Calculated properties

We ran DFT-r2SCAN on ordered Cd0.2Zn0.8Se0.8Te0.2 [Imm2] (at 2 gigapascals) and found that its volume is 24.2 Å³ per atom.

When Ta4ZrNbW2Co4 [Amm2] (under biaxial strain of +0.75% in the (001) plane) is calculated with DFT-r2SCAN, the volume is 15.3 Å³ per atom.

We ran DFT-HSE06 on Zr8ZnCdGa2 [P422] and found that its volume is 20.9 Å³ per atom.

We ran r2SCAN+D3(BJ) on LaAlSeS [Pm] and found that its volume is 23.4 Å³ per atom.

When Sc3GaO [Pm-3m] is calculated with DFT-r2SCAN, the volume is 16.3 Å³ per atom.

When BaCu2Al [R-3m] is calculated with HSEsol, the volume is 22.7 Å³ per atom.

When PtS [P42/mmc] (under biaxial strain of -0.8% in the (110) plane) is calculated with optB86b-vdW, the volume is 18.7 Å³ per atom. Experimentally, unstrained PtS (P42/mmc) has a volume of 18.36 Å³/atom (diffraction).

When Rh2In3 [P-3m1] (uniaxial strain ∥ [0001]: -2.4%) is calculated with HISS, the volume is 18.7 Å³ per atom.

We ran DFT-r2SCAN on CuGaSiSe4 [I-4] and found that its volume is 23.3 Å³ per atom.

When ScAuO2 [R-3m] is calculated with DFT-PBEsol, the volume is 13.6 Å³ per atom.

We ran SOGGA on HgBe4STe4 [R3m] and found that its volume is 22.4 Å³ per atom.

We ran N12 on MoGeP [P4/nmm] and found that its volume is 14.4 Å³ per atom.

When CsK2InCl6 [R-3] is calculated with BLYP, the volume is 38.0 Å³ per atom.

When O1-NiO2 is calculated with rVV10 (remark: doubtful: it relaxed to a cell whose proportions differ from the given one's by over 8%), the volume is 10.0 Å³ per atom.

When Au3Zn [P4/mmm] is calculated with HISS, the volume is 16.6 Å³ per atom. In the lab, Au3Zn (Cmce) shows a volume of 16.26 Å³/atom (diffraction).

When Na2InSbI6 [R3] is calculated with MACE-MPA-0 (machine-learned potential), the volume is 43.1 Å³ per atom.